DFT results

Formula	Symmetry	System	Functional	Remark	Result	observed
MnCs2F2Cl4	I4/mmm	-	WC	-	magnetic moment 0.33 μB per atom	-
Mg3BaGe8O20	Pm	-	mBJ	-	median energy of the optical transitions 12.44 eV	-
AlLiSe2	Fdd2	-	DSH	-	calculated band gap 4.67 eV	AlLiSe2 (Pna21): band gap 3.6 eV (powder, optical band gap)
SbNO2Cl6	Cmmm	-	r²SCAN+D3(BJ)	doubtful	hole mass (harmonic mean over directions) 1.677 m_e	-
Ag2KPCl6	R3	+1% biaxial strain in the (0001) plane	r²SCAN50	-	calculated band gap 6.84 eV	-
chalcopyrite MgSiP2	-	-4.5% uniaxial strain along [110], other dimensions held	MS-B86bl	-	electron effective mass 0.34 electron masses	-
C2N4O4S3	C2/c	-1% biaxial strain in the (001) plane	rVV10	-	hole mass (harmonic mean over directions) 3.806 m_e; energy relative to the unstrained cell 0.304 meV/atom; mean in-plane stress, positive in tension -0.338 GPa	-
Y2Se3	P-3m1	+2.25% shear strain between [1-100] and [0001]	PBEsol	-	mean distance to the nearest neighbour 2.816 Å; shortest distance from Y to its first shell of neighbours 2.747 Å; longest distance from Y to its first shell of neighbours 3.163 Å	-
rhombohedral MoLu6O12	R-3	-	MACE-MPA-0+D3(BJ) (machine-learned potential)	without LO-TO splitting	highest zone-center phonon 724 cm⁻¹	-
Sn2CuZnO6	R3	-	PBEsol+DMFT	-	largest lasting moment of a d shell in the paramagnet 0.932 μB; largest instantaneous moment of a d shell 0.970 μB	-
NiCuNaSe2	Cm	-	HSE06	-	calculated band gap 0.00 eV	-
RuCo2GeSi2	Amm2	-1% uniaxial strain along [001]	SevenNet-0 (machine-learned potential)	-	volume 12.0 Å³ per atom	-
Ga2CaSr2As4	C2/m	-	HSE06	-	calculated smallest direct gap 0.455 eV	-
BeCd3Se4	R3m	-	GW (G0W0 from r²SCAN)	-	calculated band gap 1.89 eV	-
Sn3FeSr	I4mm	-	r²SCAN	-	density 6.441 g/cm³; mean distance to the nearest neighbour 2.741 Å; lattice constant a 4.844 Å; lattice constant c 10.98 Å; mean distance from the Fe site to its 5 nearest neighbours 2.576 Å	-
SrAg2Te2	I4/mmm	-	PBEsol	-	formation energy -0.66 eV per atom	-